Simulation summary

crystal, symmetry, case, functional, computed band-gap energy [eV], measured
BaPt2GeBi, No. 11, "(100) face, 19.1 Å slab", HISS, 0.00, -
NaLuO2, No. 166, "(11-20) face, 9.9 Å slab", HSE12, 4.07, -
CaNi2, No. 194, "(10-10) face, 13.0 Å slab", HSE, 0.00, "bulk CaNi2 (Fd-3m): band gap 0 eV (a metal, no gap)"
carborundum, No. 160, "sheet, N = 3 layers", HSE, 2.41, "bulk SiC (4H, P63mc): band gap 3.26 eV (300 K)"
AuCrTe2, R-3m, "(11-20) surface, 9.9 Å film", DFT-LDA, 0.00, -
Zr2TaSi2, P4/mbm, "(100) surface, 10.2 Å film", r²SCAN+SOC, 0.00, -
Co4PdAl5, P4/mmm, "(101) surface, 5.5 Å film", GGA-PBEsol, 0.00, -
ZrWMoN2, No. 9, -, vdW-DF-cx, 0.00, -
Mg4As2N, Fmmm, -, HSE, 0.00, -
AuCuSn3, No. 2, "(110) face, 7.6 Å slab", MVS, 0.00, -
Ti4MoIr5, No. 123, "(110) face, 6.1 Å slab", HSE, 0.00, -
TiPtAuCu, No. 119, -, WC, 0.00, -